When Mg₂Sn₃Se₂Te₃ (space group Immm) (+1.5% biaxial strain in the (001) plane) is calculated with DFT-PBEsol, the calculated band gap is 0.33 eV.

We ran DFT (r2SCAN) on Cr₈NbTaHf₂ (space group P-4m2) and found that its calculated band gap is 0.00 eV.

We ran DFT-PBEsol on LiNbO3-type TiZnO₃ (space group R3c) (+3.6% uniaxial strain along [0001], other dimensions held) and found that its calculated band gap is 2.91 eV. Experiment gives unstrained TiZnO3 (R-3) a band gap of 3.1 eV.

We ran hybrid DFT (HSE06) on Mo₂PrSi₂C (space group P4/mmm) (remark: 4f levels left out) and found that its calculated band gap is 0.00 eV.

When C₃H₉ClSi (space group P2₁/m) is calculated with DD-RSH-CAM, the calculated band gap is 9.78 eV.

When Sn₄AgAuPd₂ (space group P-3m1) (+0.5% uniaxial strain along [0001]) is calculated with DFT-PBEsol, the calculated band gap is 0.00 eV.

We ran HSE06+D3 on C₆H₆S₆ (space group P2₁/c) (+2.4% uniaxial strain along [010], other dimensions held) (remark: doubtful: a control may not isolate what it is meant to, or may not be quite as described) and found that its calculated band gap is 3.56 eV.

We ran TPSSh on C₈H₈Br₄ (space group P2₁/c) (+1.5% biaxial strain in the (001) plane) and found that its calculated band gap is 4.31 eV.

When Bi₂FeF₈ (space group C2/m) (+1.5% biaxial strain in the (001) plane) is calculated with r²SCAN+rVV10, the calculated band gap is 0.98 eV.

When ZnB₂SiO₆ (space group R-3) is calculated with hybrid DFT (HSE06), the calculated band gap is 7.30 eV.

We ran BEEF-vdW on MAX-phase GaNb₂C and found that its calculated band gap is 0.00 eV.

We ran DFT (r2SCAN) on Sn₃NbS₅Se₃ (space group Cm) (at 0.5 GPa) and found that its calculated band gap is 0.00 eV.

We ran HSE03 on Bi (space group Pnma) and found that its calculated band gap is 0.00 eV. Experimentally, Bi (phase not stated) has a band gap of 0.8 eV (monolayer, planar honeycomb bonded to SiC(0001), topologically nontrivial gap).

We ran HSE06+D3 on C2H8ClNOGe (space group P-1) and found that its calculated band gap is 5.32 eV.

When Ti₂PbSr₃O₉ (space group P-3m1) is calculated with DFT (LDA), the calculated band gap is 2.37 eV.

We ran PBEsol+SOC on MnPtPdTe₆ (space group P312) and found that its calculated band gap is 0.00 eV.

We ran PBEsol+DMFT on Ti₃Ta₄ (space group P6/mmm) and found that its calculated band gap is 0.00 eV.

We ran DFT (r2SCAN) on CdRb₄As₂ (space group R-3m) (on the lattice of K4CdAs2) and found that its calculated band gap is 0.99 eV.

We ran GW (G₀W₀@HSE06) on Ba2ZnO3 (space group Immm) (+1% uniaxial strain along [100]) and found that its calculated band gap is 2.29 eV.

We ran DFT (LDA) on Sr3LiPd3 (space group Cmcm) and found that its calculated band gap is 0.00 eV.

When Li₄HF₃ (space group Pm-3m) (-1.5% uniaxial strain along [111]) is calculated with hybrid DFT (HSE06), the calculated band gap is 8.69 eV.

When RuCs₂F₆ (space group P-3m1) is calculated with DFT (LDA), the calculated band gap is 0.00 eV.

We ran B1WC on Se₂I (space group C2/m) and found that its calculated band gap is 0.97 eV.

When beta-InSe (space group P63/mmc) (+1.12% shear strain between [11-20] and [1-100]) is calculated with B3LYP, the calculated band gap is 1.53 eV. In the lab, unstrained InSe (P63/mmc) shows a band gap of 1.28 eV.

When Zn₄Mg₃Si₂ (space group P-62m) is calculated with DFT (r2SCAN), the calculated band gap is 0.00 eV.

When C8H10N2 (space group P21/c) (at 8 GPa) is calculated with HSE06+D3(BJ), the calculated band gap is 6.81 eV.

We ran hybrid DFT (HSE06) on Ga₂AgCuW₄ (space group Pm) (+1.5% biaxial strain in the (001) plane) and found that its calculated band gap is 0.00 eV.

We ran WC on NiRuSi (space group P4/nmm) and found that its calculated band gap is 0.00 eV.

We ran hybrid DFT (HSE06) on Ru6Ag6CuNi3 (space group Fmm2) (+4.5% shear strain between [001] and [100]) and found that its calculated band gap is 0.00 eV.

When Hg₃Ti₉CN₂ (space group P-3m1) is calculated with hybrid DFT (HSE06), the calculated band gap is 0.00 eV.

We ran rev-vdW-DF2 on CrMoP2 (space group P-6m2) (P-6m2 order with 6% unlike pairs) and found that its calculated band gap is 0.00 eV.

When antiperovskite SnBa₃O is calculated with DFT (r2SCAN), the calculated band gap is 0.00 eV.